Calculated properties

Zr₄CuZn (P4/mmm) / HSE06 / incompressibility: 105 GPa
Te₂As₂S (R3̄m), at 1 GPa / evGW0@r²SCAN / calculated bandgap: 0.76 eV
Cs₃TlF₄ (R3m), biaxially strained by +2% in the (0001) plane / PBEsol / E_strained − E_unstrained: 1.956 meV atom⁻¹ / mean in-plane stress σ∥ (positive = tensile): 0.601 GPa
TiAg₃ (P6₃/mmc), +2% (0001) biaxial strain, out-of-plane dimension fixed / MACE-MPA-0 (machine-learned potential) / E_strained − E_unstrained: 7.840 meV atom⁻¹ / mean in-plane stress σ∥ (positive = tensile): 3.352 GPa
ScRhNiCu (F4̄3m) / WC (remark: doubtful: the average over energy may be far from the value at the Fermi level itself, and can even change the other way) / near-Fermi-level density of states (DOS, window half-width ≈ 0.2 eV): 0.633 states/eV per atom
YZr2Al6 (P6/mmm) / PBEsol / mean atomic volume: 18.5 Å^3/atom
AuCuAl2O4 (P-6m2), on the lattice of AuCuGa2O4 / r2SCAN / calculated bandgap: 1.34 eV
Al₄N₃Sb (Pmm2) / r2SCAN / heat of formation: -0.89 eV per atom
CsPbSb (P6₃mc) / PBEsol / Debye temperature derived from elastic moduli: 126.0 K
LiAlS₂ (P4̄m2) / GAM / elastic stiffness constant C33: 67.74 GPa / elastic stiffness constant C44: 25.08 GPa / Hill-averaged Poisson ratio: 0.281 / polycrystalline longitudinal sound velocity: 6.353 km/s / polycrystalline transverse sound velocity: 3.509 km/s / Debye temperature derived from elastic moduli: 429.7 K
VIr₂Zn (P4/mmm), biaxially strained by +2% in the (001) plane / PET-OMat-S (machine-learned potential) / lowest q = 0 optical phonon frequency ν_opt (minus sign if imaginary): 80.43 cm^-1
YCuTe₂ (P2/m) / GW (G0W0@r²SCAN) / calculated bandgap: 0.73 eV; vs experiment: YCuTe2 (low-temperature trigonal, P-3m1): band gap = 0.6 eV (ceramic)
MoCu₆Zn (P4/mmm) / AM05 (remark: doubtful: it includes the strain energy of another functional's geometry) / heat of formation: 0.19 eV per atom
Hf2MoCu (P4/mmm) / PBEsol / mean atomic volume: 17.1 Å^3/atom
GeP (R3m) / r²SCAN+D3(BJ) / heat of formation: -0.01 eV per atom; vs experiment: GeP (C2/m): formation enthalpy = -21 kJ/mol (298.15 K)
La₂Ag₃AuSi₄ (C222), at 4.5 GPa / PET-MAD-S 1.6 (machine-learned potential) / mean atomic volume: 18.7 Å^3/atom
MnPt₅ (Cmmm) / r2SCAN / near-Fermi-level density of states (DOS, window half-width ≈ 0.2 eV): 0.775 states/eV per atom / spin polarisation in the vicinity of the Fermi level: 21.03 % / maximum site-projected spin moment: 4.165 Bohr magnetons
Cs2Li4Br5Cl (I-42m), at 0.5 GPa / mTASK / calculated Eg (direct): 8.059 eV
Pd₇Fe (Fm3̄m) / r2SCAN / calculated bandgap: 0.00 eV
ScIn₃O₆ (P6̄m2) / SevenNet-l3i5 (machine-learned potential) / elastic stiffness constant C44: 57.08 GPa / Hill-averaged Poisson ratio: 0.340 / polycrystalline longitudinal sound velocity: 5.996 km/s / polycrystalline transverse sound velocity: 2.955 km/s / Debye temperature derived from elastic moduli: 413.3 K
Nb₄Mo₃Ir (Pmmm) / HSE06 / calculated bandgap: 0.00 eV
Ga₃Al₃P₄As₂ (Pmm2) / PET-MAD-S 1.6 (machine-learned potential) / mean atomic volume: 21.2 Å^3/atom
beta-NaS / PBE0@PBE / calculated Eg (direct): 3.084 eV
zinc blende CdSe, -3% [110] uniaxial strain / LDA / E_strained − E_unstrained: 3.760 meV atom⁻¹ / σ (uniaxial, tension positive): -1.449 GPa
CsRbTeF₆ (P3), biaxially strained by +0.5% in the (0001) plane / r2SCAN / lattice parameter a: 6.690 Å / c lattice constant: 4.382 Å / volumetric mass density: 4.497 g/cm³ / average distance from each atom to its closest neighbor: 2.247 Å / shortest center-to-vertex distance in the Te coordination polyhedron: 1.973 Å / maximum distance from Te to its first-shell neighbors: 2.161 Å
ZrPtZn (P6̄2m) / HSE06 / near-Fermi-level density of states (DOS, window half-width ≈ 0.4 eV): 0.513 states/eV per atom
NaAg₂InCl₆ (R3), biaxially strained by -3% in the (0001) plane / optB88-vdW / calculated bandgap: 1.73 eV
NbRuSi (I4mm) / PBEsol / incompressibility: 235 GPa
MnTiF6 (Fm-3m), +2% uniaxial strain along [111] / PBEsol+U / mean atomic volume: 15.5 Å^3/atom
Al₄CO₄ (Cmc2₁), -1% [010] uniaxial strain / r2SCAN / mean atomic volume: 12.3 Å^3/atom; vs experiment: unstrained Al4CO4 (Cmc21): volume = 12.46 Å³/atom (diffraction)
ordered In₀.₅Ga₀.₅S₀.₂₅Te₀.₇₅ (P3m1), biaxially strained by -1.5% in the (0001) plane / LDA / calculated bandgap: 0.33 eV
Sc₂IrCu (Fm3̄m) / PBEsol / near-Fermi-level density of states (DOS, window half-width ≈ 0.2 eV): 0.590 states/eV per atom / ⟨vF⟩: 4.833 10⁵ m/s